| Formula | Space group | Case | Theory | Remark | Result | expt. |
|---|---|---|---|---|---|---|
| MgSiN₂ | R3m | - | PET-OMat-S+D3(BJ) (machine-learned potential) | - | softest optical mode frequency at q = 0 (negative if unstable) 201.6 cm-1 | - |
| BaAl2ZrO6 | Imm2 | - | DFT-PBE | - | volume per atom 11.3 Å³ per atom | - |
| Mn₅Sn₃Ge₄ | I4mm | - | DFT-PBE | - | volume per atom 17.2 Å³ per atom | - |
| cubic Sr₂NiMoO₆ | - | - | DFT-PBEsol | - | volume per atom 11.9 Å³ per atom | Sr2NiMoO6 (I4/m): volume = 12.16 Å³/atom (diffraction) |
| PdNiGe | P3m1 | - | PET-OMat-S (machine-learned potential) | - | volume per atom 14.1 Å³ per atom | - |
| CrSBr | Pmmn | at a pressure of 4 GPa | DFT-PBEsol | - | maximum site-projected spin moment 2.747 μ_B | CrSBr (orthorhombic FeOCl-type, Pmmn) at ambient pressure: ordered moment = 3.09 μB (for Cr, 1.8 K, neutron powder diffraction) |
| MoPBr | P-6m2 | at a pressure of 6 GPa | PBE+D3(BJ) | - | unit-cell parameter a 3.119 angstrom; c-axis lattice parameter 11.87 angstrom; ρ 6.868 g/cc; mean nearest-neighbor separation 2.511 angstrom; shortest Mo–neighbor distance in the first coordination shell 2.419 angstrom; longest Mo bond length in the first coordination shell 2.604 angstrom | - |
| ZnO | F-43m | +0.8% [111] uniaxial strain | PET-MAD-S 1.6+D3(BJ) (machine-learned potential) | - | volume per atom 11.7 Å³ per atom | unstrained ZnO (P63mc): volume = 11.90 Å³/atom (293 K, diffraction) |
| w-BN | - | under biaxial strain of +1.6% in the (10-10) plane | DFT-PBEsol | - | strain energy per atom 9.123 meV atom⁻¹; average in-plane stress (tensile positive) 15.55 GPa | - |
| TiNbRu4Al2 | R-3m | +1% biaxial strain in the (0001) plane, other dimensions held | r²SCAN+rVV10 | - | electronic density of states near the Fermi level (within about 0.2 eV) 0.550 states/eV per atom | - |
| Zn₂SeTe | Pm | under biaxial strain of -1.5% in the (001) plane | Stillinger-Weber (force field) | - | strain energy per atom 5.207 meV atom⁻¹; average in-plane stress (tensile positive) -2.229 GPa | - |
| hexagonal FeGe | P6/mmm | no spin | TPSS | doubtful | electronic density of states near the Fermi level (within about 0.4 eV) 1.531 states/eV per atom | - |